Computed values

According to DFT-HSE06, S2 Sn1 (P6_3/mmc) has a calculated energy band gap of 2.25 eV. Measurements on S2 Sn1 (P-3m1) find a band gap of 2.2 eV (n-type). According to DFT-HSE06, Ge1 O3 Sn1 (R-3) has a calculated energy band gap of 3.29 eV. At the DFT-r2SCAN level, B3 Cs1 H8 (Cmc2_1) shows a calculated energy band gap of 6.47 eV. At the DFT-r2SCAN level, 1T-PtS2 (P-3m1) shows a calculated energy band gap of 1.24 eV. In experiments on it, the band gap is 0.95 eV (layer-type structure). At the DFT-HSE06 level, cubic perovskite KCaCl3 shows a calculated energy band gap of 6.14 eV. According to r2SCAN+rVV10, ZrCl3 (C2/m) has a calculated energy band gap of 0.46 eV. At the DFT-HSE06 level, O2 Te1 (P2_12_12_1) shows a calculated energy band gap of 4.26 eV. In experiments on O2 Te1 (α, P41212), the optical gap is 3.75 eV. According to DFT-HSE06, CaPbSb2I4 (P3m1) has a calculated energy band gap of 0.99 eV. According to HSE06+D3, Ag1 Hg4 I1 Te4 (Cm) has a calculated energy band gap of 0.77 eV. According to DFT-r2SCAN, Al1 O4 V1 (C2/m) has a calculated energy band gap of 2.72 eV. According to an optimally tuned hybrid, KCl2F (P-6m2) has a calculated energy band gap of 7.57 eV. According to DFT-r2SCAN, Hg2SnCl6 (R3m) has a calculated energy band gap of 1.19 eV. At the r2SCAN+rVV10 level, Cd3 Mg1 Se4 (P-43m) shows a calculated energy band gap of 1.56 eV. At the DFT-HSE06 level, Ga2Te2Se (Cc) shows a calculated energy band gap of 2.04 eV. Experiment gives Ga2Te2Se (defect zincblende with ordered vacancy planes, F-43m) a band gap of 1.22 eV (optical transmission and reflectance). At the DFT-HSE06 level, Ca1 Cl2 (I4_1/amd) shows a calculated energy band gap of 7.03 eV. In the lab, Ca1 Cl2 (Pnnm) shows a band gap of 10.5 eV (single crystal, XPS and quantum yield). According to DFT-HSE06, As4 Br1 O6 Tl1 (P6/mmm) has a calculated energy band gap of 4.28 eV. According to r2SCANh, F1 K1 O2 Se1 (Cc) has a calculated energy band gap of 4.36 eV. According to DFT-HSE06, Cs1 O3 Ta1 (Pm-3m) has a calculated energy band gap of 3.11 eV. According to HSE06+D3, O3 Sb2 (Cmc2_1) has a calculated energy band gap of 3.78 eV. When O3 Sb2 (phase not stated) is measured, the band gap is 4.2 eV. According to an optimally tuned hybrid with spin-orbit coupling, Na3Cu3P2 (P-3m1) has a calculated energy band gap of 1.56 eV. According to DFT-r2SCAN, H1 Tc2 (P-31m) has a calculated energy band gap of 0.00 eV. According to r2SCAN+U, ScWO4 (Cmmm) has a calculated energy band gap of 1.80 eV. At the DFT-HSE06 level, α-Hg2MoO4 (C2/c) shows a calculated energy band gap of 2.59 eV. According to DFT-r2SCAN, Dy1 La1 O1 Se2 (P4/nmm) (remark: 4f levels left out) has a calculated energy band gap of 0.11 eV. At the DFT-HSE06 level, Hg2AlPSe2 (Cc) shows a calculated energy band gap of 1.27 eV. According to DFT-HSE06, Zn2Mo3O8 (P63mc) has a calculated energy band gap of 2.93 eV. When it is measured, the band gap is 1.9 eV. According to DFT-r2SCAN, F4 Li1 O1 Ta1 (I-4) has a calculated energy band gap of 4.98 eV. At the r2SCAN+D4 level, GaAlI2Cl2 (Cmcm) shows a calculated energy band gap of 3.90 eV. At the DFT-HSE06 level, Cr1 Mg1 N2 (R-3m) shows a calculated energy band gap of 0.00 eV. At the DFT-r2SCAN level, Ca2 Ge1 Li1 N3 (C2/c) shows a calculated energy band gap of 2.93 eV. At the r2SCAN+D4 level, O4 Pt1 U1 (C2/m) shows a calculated energy band gap of 0.89 eV. According to DFT-HSE06, I1 O1 Sb1 (Pnma) has a calculated energy band gap of 2.76 eV.